cesium silver germanide (Cs$_3$AgGe$_4$) in No. 59 was studied in DFT (PBEsol), where its bulk modulus equals 18 GPa.
Within rVV10, C9H6FNO3Te in P-1 (remark: without LO-TO splitting) is found to have a highest zone-center phonon frequency of 3163 cm-1.
CdS in P3m1 was studied in DFT (PBEsol), where its lattice constant a equals 4.126 Å, its lattice constant c equals 33.66 Å, its density equals 4.835 g/cm³, its mean distance to the nearest neighbour equals 2.526 Å and its shortest distance from Cd to another atom equals 2.525 Å. Experiment gives CdS (P63mc) a density of 4.82 g/cm³ (300 K).
LaNi4Ag in F-43m (on the lattice of LaPt4Ag) was studied in SCAN, where its net magnetic moment equals 0.29 μB/atom.
Ga$_2$Al$_4$P$_3$As$_3$ in No. 8 was studied in DFT (PBEsol) (remark: doubtful), where its mean electron effective mass equals 0.34 m_e.
Within HSE06 hybrid DFT, magnesium cobalt nickel oxide (MgCoNi$_3$O$_8$) in No. 166 (+1.5% biaxial strain in the (11-20) plane) is found to have a calculated band gap of 0.00 eV.
magnesium oxide in No. 156 was studied in SevenNet-0 (machine-learned potential), where its volume equals 12.3 Å³/atom. In the lab, MgO (Fm-3m) shows a volume of 9.35 Å³/atom (300 K, diffraction).
intermetallic La$_4$RuNi$_3$ in No. 25 was studied in r2SCAN meta-GGA (remark: doubtful: it relaxed to a cell whose proportions differ from the given one's by over 8%), where its formation energy equals -0.25 eV/atom.